DFT results

Calculations on trigonal PdTe<sub>8</sub>Ti<sub>4</sub> [P-3m1, trigonal] with DFT-r2SCAN yield an average volume per atom of 26.2 Å³/atom.

Calculations on triclinic Na<sub>2</sub>O<sub>7</sub>Sn<sub>3</sub> [P-1, triclinic] with r²SCAN+rVV10 yield a heat of formation of -1.89 eV/atom.

Calculations on trigonal In<sub>3</sub>Sb<sub>4</sub>Se<sub>3</sub> [P-3m1, trigonal] with DFT-HSE06 yield a computed minimum direct band gap of 0.48 eV and a computed band gap with SOC of 0.35 eV.

With DFT-r2SCAN, we obtain for Ni2Pd4Zn5Sb2 [R-3m] a density ρ of 8.76 g cm⁻³, an E<sub>compound</sub> − E<sub>competing</sub> phases of 68 meV/atom, an atomisation energy per atom of 3.33 eV/atom and a total DOS at the Fermi energy of 0.31 per eV per atom.

With DFT-r2SCAN, we obtain for GaNb4Se8 [F-43m] an average volume per atom of 22.2 Å³/atom. In experiments on it, the volume is 21.76 Å³/atom (diffraction).

With r²SCAN+rVV10, we obtain for orthorhombic SZr<sub>2</sub>(301) [Pnma, orthorhombic] a surface formation energy of 1.67 J/m².

Calculations on orthorhombic Cd<sub>2</sub>O<sub>4</sub>Pb(111) [Pbam, orthorhombic] with DFT-r2SCAN yield an ionization potential (IP) of 6.19 eV.

Calculations on monoclinic AgTa<sub>4</sub> [C2/m, monoclinic] with DFT-r2SCAN (remark: with spin-orbit coupling) yield an E<sub>compound</sub> − E<sub>competing</sub> phases of 41 meV/atom.

With DFT-r2SCAN, we obtain for tetragonal HfMgN<sub>4</sub>Zr<sub>2</sub> [P4/mmm, tetragonal] a magnetic moment of 0.00 μ_B/atom.

With DFT-PBEsol, we obtain for tetragonal Ba<sub>3</sub>CrO<sub>5</sub> [P4/mmm, tetragonal] (remark: the magnetic order is undecided) a magnetic moment of 0.22 μ_B/atom.

With DFT-r2SCAN, we obtain for orthorhombic Cs<sub>2</sub>P<sub>2</sub>S<sub>6</sub>(101) [Immm, orthorhombic] a surface formation energy of 0.09 J/m².

Calculations on triclinic Cd<sub>3</sub>Hf<sub>3</sub>Mg<sub>5</sub>O<sub>16</sub>Sn [P1, triclinic] with r²SCAN+rVV10 yield a bulk modulus B of 147 GPa.

Calculations on Sm2LuAu3Sb4 [I-42d, #122] with DFT-r2SCAN yield a density ρ of 10.52 g cm⁻³ and an E<sub>compound</sub> − E<sub>competing</sub> phases of 5 meV/atom.

Calculations on orthorhombic BNb<sub>11</sub>Si<sub>11</sub>Ta [Amm2, orthorhombic] with DFT-PBEsol yield an average volume per atom of 14.8 Å³/atom.

With DFT-HSE06, we obtain for tetragonal AlAs<sub>8</sub>Ga<sub>2</sub>In<sub>5</sub> [I-4m2, tetragonal] an average volume per atom of 26.3 Å³/atom.

Calculations on rhombohedral CaN<sub>2</sub>Th [R-3m, rhombohedral] with HSE06 with spin-orbit coupling where it matters, at 300 K yield a hole density-of-states effective mass (HSE06) of 2.59 m_e.

With DFT-r2SCAN, we obtain for orthorhombic In<sub>16</sub>S<sub>16</sub>Se<sub>7</sub>Sn(201) [Cmm2, orthorhombic] (remark: may be polar) a surface formation energy of 0.42 J/m².

With r²SCAN+U, we obtain for Li2FeCrO4 [Imma] a heat of formation of -2.17 eV/atom.

Calculations on rhombohedral Al<sub>2</sub>MgO<sub>4</sub> [R-3m, rhombohedral] with DFT-HSE06 yield a computed minimum direct band gap of 4.24 eV.

With r²SCAN+rVV10, we obtain for monoclinic O<sub>12</sub>Pb<sub>3</sub>TiZr<sub>2</sub> [P2/c, monoclinic] a magnetic moment of 0.00 μ_B/atom.

With DFT-r2SCAN, we obtain for orthorhombic AuGe<sub>6</sub>LuPt<sub>5</sub>Ti<sub>5</sub> [Pmm2, orthorhombic] an average volume per atom of 18.2 Å³/atom.

Calculations on cubic Ag<sub>2</sub>Cl<sub>4</sub>Hg [Fd-3m, cubic] with r²SCAN+rVV10 yield a heat of formation of -0.72 eV/atom.

Calculations on Mg2Ni3O8 [C2/m] with r²SCAN+U yield a shear modulus μ of 63 GPa and a Young's modulus E of 168 GPa.

With r²SCAN+U, we obtain for rhombohedral CuLaO<sub>3</sub> a shear modulus μ of 70 GPa and a Young's modulus E of 185 GPa.

Calculations on tetragonal AsSiTa [P4/nmm, tetragonal] with vdW-DF-cx yield a magnetic moment of 0.00 μ_B/atom.

With DFT-r2SCAN, we obtain for tetragonal Al<sub>3</sub>Ge<sub>4</sub>Ru<sub>8</sub>Si<sub>3</sub> [P4mm, tetragonal] a heat of formation of -0.56 eV/atom.

Calculations on Zn3V2O8 [Cmce] with DFT-r2SCAN yield a STH binding energy of 0.03 eV and a self-trapped hole level depth of 0.71 eV.

With DFT-r2SCAN, we obtain for triclinic O<sub>7</sub>S<sub>3</sub> [P1, triclinic] a bulk modulus B of 6 GPa.

Calculations on WSi [P4/mmm] with DFT-r2SCAN yield a heat of formation of -0.22 eV/atom.

With r²SCAN+rVV10, we obtain for orthorhombic CsCuSc<sub>2</sub>Se<sub>4</sub> [Cmcm, orthorhombic] a shear modulus μ of 29 GPa and a Young's modulus E of 75 GPa.

With DFT-r2SCAN, we obtain for hexagonal Fe<sub>6</sub>GeSb<sub>3</sub> [P6<sub>3</sub>/m, hexagonal] a bulk modulus B of 74 GPa.

With DFT-HSE06, we obtain for tetragonal Al<sub>8</sub>As<sub>16</sub>GaIn<sub>7</sub> [P-4, tetragonal] a computed band-gap energy of 1.59 eV.